1. Ca2SiO4 (dicalcium silicate) [P-3m1]: DFT (r2SCAN) electronic contribution to the dielectric constant from r2SCAN 3.11
2. CaTiF6 (calcium hexafluorotitanate) [Fm-3m], (100) slab: DFT (r2SCAN) ionization potential 9.69 eV
3. Fe2B7 [Pbam]: DFT (r2SCAN) formation energy from the elements -0.10 eV per atom
4. Mo3WZr4B4N4 [Pmm2]: DFT (r2SCAN) atomic volume 11.2 Å^3/atom
5. AlGeBi [P1]: r²SCAN+rVV10 formation energy from the elements 0.06 eV per atom
6. SrZrO3 [P21/c]: DFT (r2SCAN) elastic shear modulus 43 GPa, Young's modulus 113 GPa [measured: SrZrO3 (perovskite, Pnma): Young's modulus = 170 GPa]
7. Nb2ScZnN5 [Cm]: DFT (r2SCAN) calculated minimum direct energy gap 2.12 eV
8. CoNiO3 [R3]: r²SCAN+U elastic shear modulus 133 GPa, Young's modulus 333 GPa
9. Ta2Zr2C3 [R-3m], ISPIN = 1: DFT (r2SCAN) atomic volume 13.4 Å^3/atom
10. Ga2TaGe2 [P4mm], ISPIN = 1: DFT (r2SCAN) D_calc 8.22 g/cm^3, cohesive energy per atom 4.22 eV per atom, density of states at the Fermi energy 0.261 per eV per atom
11. Cu9Ge7Mo4Te20 [P-1], no spin: r²SCAN+rVV10 formation energy from the elements -0.10 eV per atom
12. beta-NaFeO2-type lithium indium diselenide: hybrid DFT (HSE06) calculated minimum direct energy gap 2.63 eV, D_calc 4.39 g/cm^3, energy relative to competing phases -82 meV per atom [measured: band gap = 2.86 eV (orthorhombic, direct), density = 4.47 g/cm³ (orthorhombic)]
13. CuY [Cmcm]: DFT (r2SCAN) formation energy from the elements -0.23 eV per atom [measured: CuY (Pm-3m): formation enthalpy = -39 kJ/mol]
14. VCr2O6 [Cm]: r²SCAN+U D_calc 4.77 g/cm^3, density of states at the Fermi energy 0.151 per eV per atom
15. 2H-barium manganite [P63/mmc]: DFT (r2SCAN) calculated minimum direct energy gap 2.75 eV
16. RuCrTe3 [Pm]: r²SCAN+rVV10 formation energy from the elements -0.34 eV per atom